DFT results

At the DFT-LDA level, AuRbS₂ [P4/mbm, tetragonal] shows a formation enthalpy of -0.67 eV per atom.
At the r2SCAN meta-GGA level, Ga2AlNAs2 [P3m1] (on the lattice of In2AlNAs2) (remark: without LO-TO splitting) shows an ω_max(Γ) of 520 cm⁻¹.
At the HSE06 hybrid DFT level, BaGeP2S8 [C2/m] (remark: doubtful) shows a computed electronic band gap of 0.32 eV.
In the lab, unstrained TiSe2 (P-3m1) shows a volume of 21.60 Å³/atom (diffraction). According to DFT-LDA, titanium diselenide [P6₃mc, hexagonal] (+1.6% equibiaxial strain in (0001)) has an atomic volume of 20.7 Å³ per atom.
At the OFR2 level, Ca2PdIn [P4/mmm] shows a formation enthalpy of -0.54 eV per atom.
According to DFT (PBEsol), ZnCd₂SSe₂ [P3m1, trigonal] (remark: without LO-TO splitting) has an ω_max(Γ) of 316 cm⁻¹.
At the PET-OMAD-S (machine-learned potential) level, SrBa₇O₈ [P6̄m2, hexagonal] shows an atomic volume of 19.7 Å³ per atom.
According to PET-OMAD-S (machine-learned potential), Nb5TaSn2 [P-4m2] has a formation enthalpy of -0.20 eV per atom.
At the DFT (PBEsol) level, NiTiSi [P6̄2m, hexagonal] (remark: without LO-TO splitting) shows an ω_max(Γ) of 439 cm⁻¹.
At the DFT (PBEsol) level, HgMgTe₂ [Cm, monoclinic] shows a bulk modulus B_0 of 39 GPa.
According to r2SCAN meta-GGA, AlHgPSe [R3m, rhombohedral] (remark: doubtful: two programs disagree under PBEsol) has a κ_L,c(300 K) of 2.164 W/mK and a directionally averaged lattice thermal conductivity at 300 K without isotope scattering of 3.379 W/mK.
According to HSE06 hybrid DFT, A15 PtCr₃ (pressurized to 6 GPa) (remark: doubtful: the run may have ended in a false, metastable or unconverged electronic or spin state) has a wavenumber of the lowest-lying optical phonon at the Brillouin zone centre (negative if imaginary) of -364.6 cm⁻¹.
According to r2SCAN meta-GGA, LiTiRhSn [F-43m] has an average electron effective mass of 0.91 m_e.
According to AM05, In₁₂Mn [Im3̄, cubic] has a net magnetic moment μ of 0.26 Bohr magnetons per atom.
According to DFT (PBEsol), RhRbS₂ [P3̄m1, trigonal] has a wavenumber of the lowest-lying optical phonon at the Brillouin zone centre (negative if imaginary) of 74.12 cm⁻¹.
According to mBEEF, PbGe4C [I-4m2] (at 3 GPa) has an electronic DOS in a window of about ±0.2 eV centered on the Fermi energy of 0.245 states/eV per atom.